Computed values

Calculations on LaNiGe2Si in I4mm with PBEsol yield a bulk modulus of 109 GPa.
Calculations on In2AlGaTe4 in Cm with GAM (remark: doubtful: it relaxed to a cell whose proportions differ from the given one's by over 8%) yield a longitudinal speed of sound in a polycrystal of 1.884 km/s, a transverse speed of sound in a polycrystal of 1.021 km/s and an elastic Debye temperature of 99.94 K.
Calculations on Y6BiO12 in R-3 (-2.4% uniaxial strain along [0001], other dimensions held) with MACE-MPA-0 (machine-learned potential) yield an energy relative to the unstrained cell of 6.258 meV/atom and a uniaxial stress, positive in tension of -5.940 GPa.
With HSE06, we obtain for AuBGeO4 in I-4 a formation energy of -1.43 eV per atom.
Calculations on FeRu2Al in R-3m with AM05 yield a density of states within about 0.4 eV of the Fermi level of 0.777 states/eV per atom and a largest spin moment on one atom of 2.737 μB.
Calculations on Ta4SiCN2 in Pmm2 with rMS-RPBEl yield a formation energy of -0.29 eV per atom.
With LDA, we obtain for PtNi3Ge2Si2 in Amm2 (remark: doubtful: it includes the strain energy of another functional's geometry) a formation energy of -0.36 eV per atom.
With vdW-DF3-opt1, we obtain for CsI3 in R-3m a volume of 44.1 Å³ per atom. In experiments on CsI3 (Pnma), the volume is 47.45 Å³/atom (diffraction).
Calculations on Li2TlAlSe4 in I-4 (biaxially strained by -3% in the (001) plane) with PBEsol yield a volume of 24.2 Å³ per atom.
Calculations on Hf3PtSe8 in P-3m1 with rVV10 (remark: without LO-TO splitting) yield a highest zone-center phonon frequency of 218 cm⁻¹.
Calculations on Zn2Al in P-3m1 with r²SCAN-L (remark: doubtful) yield a mean Fermi velocity of 12.12 10⁵ m/s.
Calculations on CuAu-ordered CuInS2 with r2SCAN yield a formation energy of -0.65 eV per atom. In the lab, CuInS2 (I-42d) shows a formation enthalpy of -222 kJ/mol (give or take 0.034, from 902 to 1,110 K, by Knudsen-cell mass spectrometry).
Calculations on InGaAl2N4 in I-4 (biaxially strained by -1.5% in the (001) plane) with DD-r²SCANH yield a calculated band gap of 3.87 eV.
Calculations on CsCd4As3 in P4/mmm with r2SCAN yield an elastic constant C33 of 40.12 GPa, an elastic constant C44 of 12.25 GPa, a Poisson's ratio (Hill average) of 0.269, a longitudinal speed of sound in a polycrystal of 2.968 km/s, a transverse speed of sound in a polycrystal of 1.669 km/s and an elastic Debye temperature of 181.9 K.
With LDA, we obtain for BaSrLuBiO6 in F-43m (remark: doubtful: it includes the strain energy of another functional's geometry) a formation energy of -2.77 eV per atom.
Calculations on ordered ZnS0.25Se0.75 in P3m1 (-1.5% (0001) biaxial strain, out-of-plane dimension fixed) with r2SCAN yield an energy relative to the unstrained cell of 5.138 meV/atom and a mean in-plane stress, positive in tension of -2.586 GPa.